{"compound": "ordered Ba₀.₅Sr₀.₅TiO₃", "space_group": "Amm2, no. 38", "measured": "Ba0.5Sr0.5TiO3 (alloy, Pm-3m): optical gap 3.2 eV (film, spin-coated at 8000 rpm on Si(100), annealed 850 C, reflectance Tauc plot)", "method": "HSE06 hybrid DFT", "theoretical band gap [eV]": 3.38}
{"compound": "VSi (vanadium silicide)", "space_group": "Amm2, no. 38", "system": "+0.5% uniaxial strain along [001]", "method": "r2SCAN meta-GGA", "theoretical band gap [eV]": 0.00}
{"compound": "ordered SrZr₀.₂₅Ti₀.₇₅O₃", "space_group": "Pmmm, no. 47", "method": "r2SCAN0", "theoretical band gap [eV]": 4.56}
{"compound": "ordered Ge₀.₂₅Si₀.₇₅O₂", "space_group": "Pmmm, no. 47", "method": "SCAN", "theoretical band gap [eV]": 4.65}
{"compound": "B3 magnesium oxide", "measured": "MgO (Fm-3m): band gap 7.77 eV (reflectance)", "method": "GW (G₀W₀@PBE)", "theoretical band gap [eV]": 5.58}
{"compound": "ordered WSe₁.₅S₀.₅", "space_group": "Cm, no. 8", "method": "GW (G₀W₀@PBE)", "theoretical band gap [eV]": 1.21}
{"compound": "Na3Ag2Cl5", "space_group": "C2/m", "method": "HSE06@PBE", "theoretical band gap [eV]": 3.99}
{"compound": "Cu₂TlTe₂ (copper thallium telluride)", "space_group": "I4/mmm, no. 139", "system": "at 2 GPa", "method": "DFT (PBE)", "theoretical band gap [eV]": 0.00}
{"compound": "ZrMoP (zirconium molybdenum phosphide)", "space_group": "P6̄2m, no. 189", "system": "-0.8% biaxial strain in the (0001) plane", "method": "optB88-vdW", "theoretical band gap [eV]": 0.00}
{"compound": "Ti-Pd-Pt-Sn compound Ti₄PdPt₃Sn₄", "space_group": "P4̄3m, no. 215", "method": "HSE06 hybrid DFT", "theoretical band gap [eV]": 1.09}
{"compound": "nickel oxide", "space_group": "P4₂/mmc, no. 131", "system": "+2% uniaxial strain along [100]", "measured": "unstrained NiO (rock salt, Fm-3m): band gap 3.7 eV", "method": "DFT-LDA", "theoretical band gap [eV]": 0.00}
{"compound": "BaAgAs (barium silver arsenide)", "space_group": "P6₃/mmc, no. 194", "system": "+1.5% uniaxial strain along [0001]", "method": "HSE06 hybrid DFT", "theoretical band gap [eV]": 0.54}
{"compound": "In₂Ga₃AlAs₆ (indium gallium aluminum arsenide)", "space_group": "Cm, no. 8", "system": "+2% uniaxial strain along [100], other dimensions held", "method": "DFT (PBEsol)", "theoretical band gap [eV]": 0.00}
{"compound": "TiMoN₂ (titanium molybdenum nitride)", "space_group": "P6̄m2, no. 187", "system": "+1.5% uniaxial strain along [0001]", "method": "DFT (PBEsol)", "theoretical band gap [eV]": 0.00}
{"compound": "gamma-gallium selenide", "space_group": "R3m, no. 160", "measured": "band gap 2.0 eV", "method": "HSE06@PBE", "theoretical band gap [eV]": 1.69}
{"compound": "Be₃CdO₄ (beryllium cadmium oxide)", "space_group": "Amm2, no. 38", "method": "DFT (PBEsol)", "theoretical band gap [eV]": 2.19}
{"compound": "cadmium sulfide", "space_group": "P6₃mc, no. 186", "measured": "CdS (phase not stated): band gap 2.42 eV (direct, bulk)", "method": "B3LYP", "theoretical band gap [eV]": 2.47}
{"compound": "ScInN2", "space_group": "P4/mmm", "system": "+0.5% uniaxial strain along [001]", "method": "HSEsol", "theoretical band gap [eV]": 1.70}
{"compound": "Ga3ScAl2N6", "space_group": "P31m", "system": "+1% biaxial strain in the (0001) plane", "method": "DFT (PBEsol)", "theoretical band gap [eV]": 2.51}
{"compound": "HfGeO4", "space_group": "P-4m2", "system": "on the lattice of HfZrO4", "method": "GW (G₀W₀@PBE)", "theoretical band gap [eV]": 0.72}
{"compound": "LuYO₃ (lutetium yttrium oxide)", "space_group": "P3m1, no. 156", "system": "+1% uniaxial strain along [11-20], other dimensions held", "method": "AM05", "theoretical band gap [eV]": 4.33}
{"compound": "K₅NBr₂", "space_group": "P4/mmm, no. 123", "method": "DFT (PBEsol)", "theoretical band gap [eV]": 0.00}
{"compound": "SnPtS₂Se₂", "system": "nanosheet, +0.8% biaxial strain in its plane", "method": "DFT (PBE)", "theoretical band gap [eV]": 0.81}
{"compound": "ordered Sn₀.₂₅Ge₀.₂₅Si₀.₅O₂", "space_group": "Pm, no. 6", "system": "+1.5% biaxial strain in the (001) plane, other dimensions held", "method": "HSE06@PBE", "theoretical band gap [eV]": 3.83}
{"compound": "ordered PtS₀.₇₅Se₀.₇₅Te₀.₅", "space_group": "Pm, no. 6", "system": "+1.6% uniaxial strain along [010]", "method": "DFT (PBEsol)", "theoretical band gap [eV]": 0.00}
{"compound": "ordered GaTe₀.₅Se₀.₅", "system": "nanosheet, +3% biaxial strain in its plane", "method": "r2SCAN meta-GGA", "theoretical band gap [eV]": 1.43}
{"compound": "WSeO₆", "space_group": "P4mm, no. 99", "method": "HSE06 hybrid DFT", "theoretical band gap [eV]": 1.89}
{"compound": "Nb₂VN₃ (niobium vanadium nitride)", "space_group": "Cm, no. 8", "system": "+3% uniaxial strain along [001]", "method": "DFT (PBE)", "theoretical band gap [eV]": 0.00}
{"compound": "Rb2K3Cl5", "space_group": "C2/m", "method": "PBE0@PBE", "theoretical band gap [eV]": 7.24}
{"compound": "Lu-Au-Sn compound LuAuSn", "space_group": "P6₃mc, no. 186", "system": "at 4.5 GPa", "method": "DFT (PBE)", "theoretical band gap [eV]": 0.00}
{"compound": "ordered Sn₀.₅GeSi₁.₅N₄", "space_group": "Pm, no. 6", "method": "HSE06@PBE", "theoretical band gap [eV]": 4.01}
{"compound": "ordered Ga₀.₅Al₁.₅O₃", "space_group": "R3, no. 146", "system": "+2.4% biaxial strain in the (0001) plane, other dimensions held", "measured": "Ga0.5Al1.5O3 (alloy, R-3c): band gap 7.88 eV (film, XPS energy-loss onset)", "method": "DFT (PBE)", "theoretical band gap [eV]": 3.94}